Q: What does r2SCAN+D3(BJ) give for berndtite (SnS₂) (P3̄m1) (remark: doubtful: two programs disagree under rev-vdW-DF2)?
A: The lattice contribution to the c-axis thermal conductivity at room temperature is 2.292 W m⁻¹ K⁻¹.
In experiments on SnS2 (P-3m1), the thermal conductivity is 3.45 W/(m K) (nanostructure, 16 nm, in the basal plane, 295 K, microfabricated thermoelectric measurement platform).

Q: What does MACE-MPA-0 (machine-learned potential) give for RbLi₂CuS₂ (I4/mmm)?
A: The formation energy per atom is -1.01 eV per atom.

Task: estimate the PBEsol result for ZnIn₂PbCl₆ (R3).
Answer: formation energy per atom -0.98 eV per atom

Task: estimate the HSE06 result for AlBP₂ (Pmn2₁) (+2.25% [100] uniaxial strain).
Answer: computed direct gap E_g,dir 1.349 eV

Task: estimate the PBEsol result for Ni2In-type MnCoGe ((101̄0) biaxial strain, ε = +0.8%) (remark: without LO-TO splitting).
Answer: maximum zone-center phonon frequency (no LO-TO splitting) 301 cm^-1

Q: What does PBEsol+SOC give for CuMn₂InS₄ (I4̄2m)?
A: The net magnetization is 0.00 μB per atom.

Q: What does TASK give for NiO₂ (P6₃mc) ((0001) biaxial strain, ε = +0.75%)?
A: The computed direct gap E_g,dir is 1.639 eV.

Task: estimate the r2SCAN result for TlTeS (P1) ((001) biaxial strain, ε = +2.25%).
Answer: elastic strain energy 2.041 meV/atom and mean biaxial stress (tension positive) 0.442 GPa

Q: What does r2SCAN give for Ag2SiSeTe2 (Cmc21)?
A: The lowest q = 0 optical phonon frequency ν_opt (minus sign if imaginary) is 21.62 cm^-1, the average lattice thermal conductivity at room temperature is 0.462 W m⁻¹ K⁻¹ and the average lattice thermal conductivity of the isotopically pure crystal at room temperature is 0.467 W m⁻¹ K⁻¹.

Task: estimate the DSH result for RbIrTe₂ (P6₃/mmc).
Answer: computed direct gap E_g,dir 1.668 eV

Task: estimate the r2SCAN result for GdScCu₂O₂Te₂ (P4mm).
Answer: average electron effective mass 0.97 m_e

Task: estimate the PBEsol result for HfZr3Ti2N6 (P-3m1).
Answer: N(E) within ~0.4 eV of E_F 0.359 states/eV per atom, G_VRH 171.8 GPa, E_Hill 426.6 GPa, C11 483.7 GPa, C12 143.4 GPa and C13 191.8 GPa

Task: estimate the SevenNet-l3i5 (machine-learned potential) result for YCo₂P₂ (I4/mmm).
Answer: C44 82.53 GPa, Poisson's ratio ν_H in the Hill approximation 0.287, speed of sound (longitudinal, polycrystalline) 6.280 km/s, v_t (polycrystal) 3.433 km/s and Debye temperature from elastic wave velocities 473.5 K

Task: estimate the PBEsol result for LiZr₃ (P6₃/mmc).
Answer: G_VRH 25.60 GPa, E_Hill 68.91 GPa, C11 107.6 GPa, C12 57.81 GPa, C13 57.58 GPa and C33 109.7 GPa

Q: What does PBEsol give for Mg₄Rh₄PbSi₃ (I4mm)?
A: The lowest q = 0 optical phonon frequency ν_opt (minus sign if imaginary) is 64.18 cm^-1.

Task: estimate the ωB97X result for KBa₂SbO (P4/mmm).
Answer: computed bandgap energy 4.73 eV